DFT results

With HSE06, we obtain for monoclinic MgPb4Te3SSe (Cm) a ΔH_f of -0.60 eV/atom. Calculations on V6CN5 (P-3m1) with PBEsol yield a ΔH_f of -1.07 eV/atom. Calculations on rhombohedral MgCu2Zn2O5 (R3m) with HSE06 yield a ΔH_f of -1.16 eV/atom. Calculations on trigonal TiPt3S6Te2 (P3m1) with rVV10 yield a ΔH_f of -0.26 eV/atom. With r²SCAN+D3(BJ), we obtain for cubic Sr2LuBiO6 (Fm-3m) a ΔH_f of -2.66 eV/atom. With PBEsol, we obtain for tetragonal Ti3WRu4 (P4/mmm) a ΔH_f of -0.50 eV/atom. Calculations on trigonal ZnHg5S2Te4 (P3m1) with PBEsol yield a ΔH_f of -0.17 eV/atom. Calculations on L12 Ti3Al with r2SCAN yield a ΔH_f of -0.28 eV/atom. Experimentally, Ti3Al (P63/mmc) has a formation enthalpy of -96 kJ/mol. With r2SCAN, we obtain for hexagonal La2CdCuSi2 (P-6m2) a ΔH_f of -0.60 eV/atom. With r²SCAN+D3(BJ)-ATM, we obtain for orthorhombic KCa2TaO5 (Immm) a ΔH_f of -3.09 eV/atom. Calculations on orthorhombic Ag2FeSiS4 (Fmm2) with PBEsol yield a ΔH_f of -0.34 eV/atom. With r2SCAN, we obtain for rhombohedral Ga2AlB2P5 (R3m) a ΔH_f of -0.31 eV/atom. With GAM, we obtain for monoclinic BaRaPdO3 (C2/c) a ΔH_f of -1.59 eV/atom. With PBEsol, we obtain for RbScSe2 (R-3m) a ΔH_f of -1.60 eV/atom. With MS-B86bl, we obtain for rhombohedral Zn5STe4 (R3m) (remark: doubtful: it includes the strain energy of another functional's geometry) a ΔH_f of -0.45 eV/atom. With LDA, we obtain for CdGa4P4S (R3m) (remark: doubtful: it includes the strain energy of another functional's geometry) a ΔH_f of -0.45 eV/atom. With OFR2, we obtain for hexagonal Ti2Zn2InGa (P-6m2) (remark: doubtful: it includes the strain energy of another functional's geometry) a ΔH_f of -0.23 eV/atom. Calculations on monoclinic Pb5S2Te3 (C2/m) with TPSS (remark: doubtful: it includes the strain energy of another functional's geometry) yield a ΔH_f of -0.45 eV/atom. With r²SCAN+rVV10, we obtain for orthorhombic PbSnS2 (Pmc21) a ΔH_f of -0.66 eV/atom. With MS-PBEl, we obtain for La2Sc2Si2N (I4/mmm) a ΔH_f of -1.07 eV/atom. With HSE06, we obtain for orthorhombic SrIrNi (Imma) a ΔH_f of -0.12 eV/atom. With optB86b-vdW, we obtain for monoclinic SnGe4O9 (C2) a ΔH_f of -1.68 eV/atom. With PBEsol, we obtain for rhombohedral NbB3 (R-3m) a ΔH_f of -0.42 eV/atom. Calculations on tetragonal ScZrInGa (P4mm) with HSE06 (remark: doubtful: it includes the strain energy of another functional's geometry) yield a ΔH_f of -0.54 eV/atom. With r²SCAN+D3(BJ), we obtain for tetragonal KHF2 a ΔH_f of -2.46 eV/atom. Experiment gives it a formation enthalpy of -928.4 kJ/mol (298 K). Calculations on MgCu4Zn2Ga (P4/mmm) with HSE06 yield a ΔH_f of -0.13 eV/atom. With GAM, we obtain for LaN2 (C2/c) a ΔH_f of -0.64 eV/atom. Calculations on rhombohedral Lu2N (R-3m) with vdW-DF-cx (remark: doubtful: it includes the strain energy of another functional's geometry) yield a ΔH_f of -1.35 eV/atom. Calculations on K5InO2S (P4/mmm) with r2SCAN yield a ΔH_f of -1.12 eV/atom. With PBEsol, we obtain for rhombohedral Ti3NbC4 (R-3m) a ΔH_f of -0.87 eV/atom. Calculations on triclinic CsRb3As4H4 (P1) with PBEsol (remark: doubtful: it relaxed to a cell whose proportions differ from the given one's by over 8%) yield a ΔH_f of -0.28 eV/atom. Calculations on rhombohedral MoSiC2 (R3m) with PBEsol yield a ΔH_f of 0.28 eV/atom.